Q: What does PBEsol give for Ni2TiB in Fm-3m, #225 (remark: without LO-TO splitting)?
A: The highest zone-center phonon is 315 cm-1.

Q: What does PBEsol give for CuScO2 in R-3m (on the lattice of CuGaO2)?
A: The mean distance to the nearest neighbour is 1.842 Å and the mean distance from the Sc site to its 6 nearest neighbours is 2.026 Å.

Q: What does PBEsol give for PtS in P42/mmc (-0.5% uniaxial strain along [001])?
A: The elastic constant C33 is 329.9 GPa, the elastic constant C44 is 26.68 GPa, the energy relative to the unstrained cell is 0.260 meV/atom, the uniaxial stress, positive in tension is -0.907 GPa, the Poisson's ratio (Hill average) is 0.398 and the longitudinal speed of sound in a polycrystal is 4.357 km/s.

In the lab, TaC (Fm-3m) at ambient pressure shows a Debye temperature of 489 K (calorimetric, computed per mole of metal atoms only, low-temperature specific heat).
Q: What does PET-OMAD-S (machine-learned potential) give for rock-salt TaC in Fm-3m (at 2.5 GPa)?
A: The longitudinal speed of sound in a polycrystal is 5.991 km/s, the transverse speed of sound in a polycrystal is 3.282 km/s and the elastic Debye temperature is 492.0 K.

Task: estimate the AM05 result for CdSb2O6 in P-31m, #162 (same cell size and shape as PbSb2O6) (remark: doubtful).
Answer: hole mass (harmonic mean over directions) 5.296 m_e

Q: What does PBEsol on HSE06 bands with spin–orbit coupling give for AlBP2 in P3m1, #156 (-3% uniaxial strain parallel to [1-100])?
A: The electron mobility at 300 K (mean over directions) is 828.4 cm²/(V s), the electron mobility at 300 K (along the stress) is 425.7 cm²/(V s), the electron mobility at 300 K (across the stress, on average) is 1030 cm²/(V s), the hole mobility at 300 K (mean over directions) is 443.0 cm²/(V s), the hole mobility at 300 K (along the stress) is 846.2 cm²/(V s) and the hole mobility at 300 K (across the stress, on average) is 241.4 cm²/(V s).

Q: What does PBE give for MgK2I4 in I4/mmm, #139?
A: The volume is 43.5 Å³/atom.

Q: What does PET-MAD-S 1.6 (machine-learned potential) give for wurtzite InN in P63mc (+2.4% uniaxial strain along [11-20])?
A: The energy relative to the unstrained cell is 4.026 meV/atom and the uniaxial stress, positive in tension is 3.504 GPa.

Measurements on AlAg (R-3m) find a volume of 17.18 Å³/atom (diffraction).
Q: What does PBE give for AlAg in Pmmn, #59?
A: The volume is 16.9 Å³/atom.

Task: estimate the SCAN result for SnMg4Ge in P4/mmm, #123.
Answer: energy of mixing from Mg2Ge and Mg2Sn in the Fm-3m structure 18.39 meV/atom

Q: What does LDA give for LiGaSe2 in I-42d?
A: The electron effective mass is 0.23 m_e.

Task: estimate the r2SCAN result for rock-salt ScSb in Fm-3m.
Answer: density of states within about 0.2 eV of the Fermi level 0.145 states/eV per atom, Drude plasma energy (mean over directions) 2.631 eV and resistivity times mean free path, ρλ (mean over directions) 49.78 10⁻¹⁶ Ω m²

Q: What does r2SCAN give for Al2SbP in R-3m?
A: The density of states within about 0.2 eV of the Fermi level is 0.332 states/eV per atom, the mean Fermi velocity is 9.022 10⁵ m/s, the Drude plasma energy (mean over directions) is 6.386 eV, the Drude plasma energy (in the basal plane) is 6.685 eV, the Drude plasma energy (along c) is 5.742 eV and the resistivity times mean free path, ρλ (mean over directions) is 12.35 10⁻¹⁶ Ω m².

Q: What does PBEsol give for CdPb3Te4 in R-3m, #166 (remark: doubtful: the gap is so narrow that the bands may be inverted)?
A: The electron effective mass is 0.13 m_e.

Task: estimate the r2SCAN result for Ta2CSi in Pmm2, #25.
Answer: volume 14.4 Å³/atom

Measurements on Pb (Fm-3m) find a volume of 30.32 Å³/atom (diffraction).
Task: estimate the r2SCAN result for bcc Pb.
Answer: volume 30.7 Å³/atom

Task: estimate the PBEsol result for Sr2TeSe in P4/mmm, #123.
Answer: theoretical band gap 1.71 eV

Q: What does PET-OMat-S (machine-learned potential) give for Lu3LaS4 in Pm-3m, #221?
A: The volume is 21.1 Å³/atom.

Experiment gives unstrained Cu2O (cuprite, Pn-3m) an electron mass of 0.99 m_e.
Task: estimate the rev-vdW-DF2 result for cuprite (Cu2O) (-1% (001) biaxial strain).
Answer: electron effective mass 0.94 m_e

As measured, Tc (hcp, P63/mmc) has a shear modulus of 124 GPa (polycrystal, 78 K) and a Young's modulus of 322 GPa.
Q: What does PBE give for Tc in Fm-3m, #225?
A: The density of states within about 0.2 eV of the Fermi level is 1.119 states/eV per atom, the mean Fermi velocity is 6.733 10⁵ m/s, the shear modulus (Hill average) is 135.4 GPa, the Young's modulus (Hill average) is 353.4 GPa, the elastic constant C11 is 434.1 GPa and the elastic constant C12 is 236.9 GPa.

Task: estimate the SCAN result for Cu3Au-type AuAg3 (remark: doubtful: it includes the strain energy of another functional's geometry).
Answer: energy of mixing from Au and Ag in the Fm-3m structure -68.17 meV/atom

Experimentally, unstrained SiO2 (P3221) has a volume of 12.56 Å³/atom (diffraction).
Q: What does PBEsol+D3 give for α-quartz SiO2 in P3121 (+1.2% uniaxial strain along [0001])?
A: The volume is 11.7 Å³/atom.

Q: What does PBEsol give for TaVC2 in P-3m1?
A: The resistivity times mean free path, ρλ (mean over directions) is 10.01 10⁻¹⁶ Ω m², the resistivity times mean free path, ρλ (in the basal plane) is 11.95 10⁻¹⁶ Ω m², the resistivity times mean free path, ρλ (along c) is 7.552 10⁻¹⁶ Ω m², the Poisson's ratio (Hill average) is 0.249, the longitudinal speed of sound in a polycrystal is 7.287 km/s and the transverse speed of sound in a polycrystal is 4.211 km/s.

In the lab, Ga0.5In0.5As (alloy, F-43m) shows a band gap of 0.75 eV.
Task: estimate the HSE06 result for CuPt-ordered GaInAs2 in R3m, #160.
Answer: theoretical smallest direct gap 0.477 eV

Q: What does PBEsol give for Al3Cu in I4/mmm, #139?
A: The density is 4.074 g/cm³, the mean distance to the nearest neighbour is 2.746 Å, the lattice constant a is 3.884 Å, the lattice constant c is 7.809 Å and the mean distance from the Cu site to its 12 nearest neighbours is 2.751 Å.

Q: What does AM05 give for WMgBa2S6 in Fm-3m, #225?
A: The density of states within about 0.2 eV of the Fermi level is 0.247 states/eV per atom.

Experiment gives unstrained BeS (F-43m) a band gap of 5.5 eV.
Task: estimate the PBE result for zinc-blende BeS in F-43m, #216 (+3% strain along [111], no Poisson relaxation).
Answer: theoretical band gap 3.14 eV

Task: estimate the PBEsol result for TiVSi2 in P4/mmm.
Answer: lowest optical phonon at the zone centre (negative if imaginary) 101.8 cm⁻¹

Experiment gives unstrained InP (F-43m) an electron mass of 0.078 m_e (Γ valley).
Task: estimate the PBEsol result for zinc-blende InP in F-43m, #216 (+2.4% strain along [110], no Poisson relaxation).
Answer: electron effective mass 0.04 m_e

Q: What does PET-MAD-S 1.6 (machine-learned potential) give for AgRu2W in Fm-3m, #225?
A: The shear modulus (Hill average) is 91.89 GPa, the Young's modulus (Hill average) is 250.1 GPa, the elastic constant C11 is 367.6 GPa, the elastic constant C12 is 265.0 GPa, the elastic constant C44 is 135.7 GPa and the Poisson's ratio (Hill average) is 0.361.

Task: estimate the PBEsol result for ReC2 in P63/mmc, #194.
Answer: volume 9.5 Å³/atom

Q: What does LDA give for hexagonal La2O3 in P-3m1, #164 (remark: doubtful)?
A: The electron effective mass is 1.30 m_e.